La2IrIn8 (P4/mmm): calculated and measured properties

Volume
- calculated, SCAN: 24.87 Å³/atom
- calculated, r2SCAN meta-GGA: 25.3 Å³/atom
- calculated, SevenNet-l3i5 (machine-learned potential): 25.63 Å³/atom
- calculated, GGA-PBEsol: 24.39 Å³/atom
- calculated, CHGNet 0.3.0 (machine-learned potential): 25.84 Å³/atom
- calculated, PET-MAD-S 1.6 (machine-learned potential): 24.93 Å³/atom
- calculated, vdW-DF-cx: 24.56 Å³/atom
- calculated, optB88-vdW: 25.99 Å³/atom
- calculated, PET-OMat-S (machine-learned potential): 25.78 Å³/atom
- measured: 24.79 Å³/atom (293 K, diffraction)

Lattice constant c
- calculated, r2SCAN meta-GGA: 12.43 Å
- measured: 12.36 Å (powder X-ray diffraction of In-flux-grown crystals)
- measured: 12.312 Å (293 K, diffraction)

Lattice constant a
- calculated, r2SCAN meta-GGA: 4.732 Å
- measured: 4.703 Å (powder X-ray diffraction of In-flux-grown crystals)
- measured: 4.706 Å (293 K, diffraction)